| Formula | Space group | Method | Result | measured |
|---|---|---|---|---|
| Sn4Si3GeO16 | Immm | MACE-MPA-0 (machine-learned potential) | G_Hill 122.5 GPa; VRH Young's modulus 308.9 GPa; highest Γ-point phonon frequency of the simulation cell 799.7 cm⁻¹; mixing enthalpy with respect to Cmmm SnGeO₄ and Cmmm SnSiO₄ 1.746 meV/atom | - |
| zinc-blende InP | F-43m | DFT (PBE) | G_Hill 31.26 GPa; VRH Young's modulus 79.81 GPa; C11 86.94 GPa; C12 45.81 GPa; C44 41.40 GPa; polycrystalline Poisson's ratio ν (Hill average) 0.277 | shear modulus 33 GPa, Young's modulus 92 GPa (zincblende, single crystal, 300 K, any direction within (111) plane, derived from measured elastic constants, ultrasound velocity), C11 102 GPa (zincblende), C12 57.6 GPa (cubic ZnS structure), C44 46 GPa (single crystal, 298 K), Poisson's ratio 0.37 (zincblende, single crystal, 300 K, stress and strain within (111) plane, derived from measured elastic constants, ultrasound velocity) |
| ScZnAlO₄ | Imma | rigid-ion Morse (force field) | G_Hill 82.68 GPa; VRH Young's modulus 217.0 GPa | - |
| Cd₆SeTe₅ | Cm | MACE-MPA-0+D3(BJ) (machine-learned potential) | G_Hill 10.76 GPa; VRH Young's modulus 29.56 GPa | - |
| Se | Pm3̄m | PET-OMAD-S (machine-learned potential) | G_Hill 13.45 GPa; VRH Young's modulus 38.10 GPa; C11 107.0 GPa; C12 60.69 GPa; C44 9.20 GPa | Se (amorphous): Young's modulus 9.62 GPa; Se (trigonal, P3121): shear modulus 9.2 GPa (isotropic value for single-crystal data) |
| zinc-blende GaSb | F-43m | PET-OMat-S (machine-learned potential) | G_Hill 30.31 GPa; VRH Young's modulus 74.47 GPa; C11 74.48 GPa; C12 31.29 GPa; C44 38.05 GPa; polycrystalline Poisson's ratio ν (Hill average) 0.228 | shear modulus 34.2 GPa (isotropic average of measured elastic constants), Young's modulus 76 GPa (cubic, 298 K), C11 88.3 GPa (zincblende, 300 K), C12 40.3 GPa (cubic), C44 43.2 GPa (zinc blende, 300 K), Poisson's ratio 0.3 (sphalerite) |
| MoW2O9 | Cmmm | PET-OMAD-S (machine-learned potential) | G_Hill 108.0 GPa; VRH Young's modulus 268.2 GPa; highest Γ-point phonon frequency of the simulation cell 946.3 cm⁻¹; polycrystalline Poisson's ratio ν (Hill average) 0.242; speed of sound (longitudinal, polycrystalline) 7.522 km/s; shear sound speed (polycrystalline) 4.391 km/s | - |
| InGa₃Al₂P₆ | C2 | GFN1-xTB (tight binding) | G_Hill 36.28 GPa; VRH Young's modulus 93.08 GPa; polycrystalline Poisson's ratio ν (Hill average) 0.283; Vickers hardness (empirical model) 5.479 GPa; speed of sound (longitudinal, polycrystalline) 5.881 km/s; shear sound speed (polycrystalline) 3.237 km/s | - |
| AlIn₃S₆ | R3 | MACE-MPA-0 (machine-learned potential) | G_Hill 25.69 GPa; VRH Young's modulus 69.41 GPa; highest Γ-point phonon frequency of the simulation cell 322.1 cm⁻¹; mixing enthalpy with respect to R3̄c Al₂S₃ and R3̄c In₂S₃ 15.78 meV/atom; polycrystalline Poisson's ratio ν (Hill average) 0.351; speed of sound (longitudinal, polycrystalline) 5.047 km/s | - |
| CsKSBr3I3 | R3m | SevenNet-l3i5+D3(BJ) (machine-learned potential) | G_Hill 2.57 GPa; VRH Young's modulus 7.22 GPa; C11 18.68 GPa; C12 11.84 GPa; C13 8.47 GPa; C33 18.94 GPa | - |
| V₂Mo₈Ge₃Si₃ | C2 | PET-OMat-S (machine-learned potential) | G_Hill 106.7 GPa; VRH Young's modulus 274.9 GPa; polycrystalline Poisson's ratio ν (Hill average) 0.288; speed of sound (longitudinal, polycrystalline) 6.536 km/s; shear sound speed (polycrystalline) 3.565 km/s; Debye temperature from elastic constants 485.6 K | - |
| CsYCdTe₂Se | Cmcm | PET-OMat-S+D3(BJ) (machine-learned potential) | G_Hill 14.75 GPa; VRH Young's modulus 36.53 GPa; highest Γ-point phonon frequency of the simulation cell 186.9 cm⁻¹; mixing enthalpy with respect to Cmcm CsYCdSe₃ and Cmcm CsYCdTe₃ -1.396 meV/atom; polycrystalline Poisson's ratio ν (Hill average) 0.238; speed of sound (longitudinal, polycrystalline) 2.813 km/s | - |
| TaNbAsP | Imm2 | PET-MAD-S 1.6 (machine-learned potential) | G_Hill 97.04 GPa; VRH Young's modulus 242.9 GPa | - |
| GeAs₃ | Im3̄m | MACE-MPA-0 (machine-learned potential) | G_Hill 44.34 GPa; VRH Young's modulus 111.8 GPa | - |
| Ti₆GaAl₅ | C2/m | PET-MAD-S 1.6 (machine-learned potential) | G_Hill 72.10 GPa; VRH Young's modulus 178.5 GPa | - |
| Pd₇PtGe₄Si₄ | Pm | PET-OMat-S (machine-learned potential) | G_Hill 45.42 GPa; VRH Young's modulus 122.5 GPa; highest Γ-point phonon frequency of the simulation cell 345.6 cm⁻¹; mixing enthalpy with respect to Pm Pt₂GeSi and Pm Pd₂GeSi -2.836 meV/atom | - |